Simulation summary

compound & space group & case & theory & remark & result \\
\hline
SnTa3O6 & P6_3, No. 173 & neutral vacant oxygen site & DFT-r2SCAN & - & vacancy-induced change in total magnetic moment 0.00 Bohr magnetons \\
Nb2V2N5 & I4_1/a, No. 88 & (310)-oriented surface & DFT-r2SCAN & - & γ_surf 1.40 J/m^2 \\
BiReO4 & Cmcm, No. 63 & - & DFT-r2SCAN & - & density 9.56 g/cm3; energy relative to competing phases 3 meV atom⁻¹; cohesive energy of the solid 5.11 eV per atom; N(EF) 0.19 per eV per atom \\
SnGe6Si & I-42m, No. 121 & - & evGW0 & - & calculated E_gap 0.61 eV \\
HfOSe & P213 & - & r²SCAN+rVV10 & - & bulk modulus B0 145 GPa \\
MgCdZn2Be4Te8 & P-4 & - & DFT-r2SCAN & - & high-frequency dielectric constant ε∞ (r2SCAN) 7.01 \\
Rh4PdCu4Zn7Ge2 & P4/mmm & - & DFT-HSE06 & - & calculated E_gap 0.00 eV \\
LiTlBa2Mg4W2O8(PO4)4 & C2, No. 5 & - & DFT-HSE06 & - & calculated E_gap 3.65 eV \\
Sr2LaAlO5 & Ima2, No. 46 & - & an estimate of Ce³⁺'s light (PBEsol ΔSCF and a learned potential's force constants, scaled to measurement) & - & estimated Ce³⁺ 5d→4f emission energy 2.50 eV \\
Pb2Sc6N3S2 & R-3m & - & DFT-r2SCAN & - & density 6.07 g/cm3; cohesive energy of the solid 5.53 eV per atom; N(EF) 0.301 per eV per atom \\
Co2SbAs & P-6m2, No. 187 & (10-11)-oriented surface & DFT-r2SCAN & on the second side of (10−11), next to Co, at a higher saddle than the lowest, with the bond at 1.31 Å & r2SCAN saddle-point energy for H2 dissociation -0.01 eV \\
Pd2SbAs2P & P2_1, No. 4 & (001)-oriented surface & DFT-r2SCAN & - & Ead (intact H2S, r2SCAN) -0.20 eV \\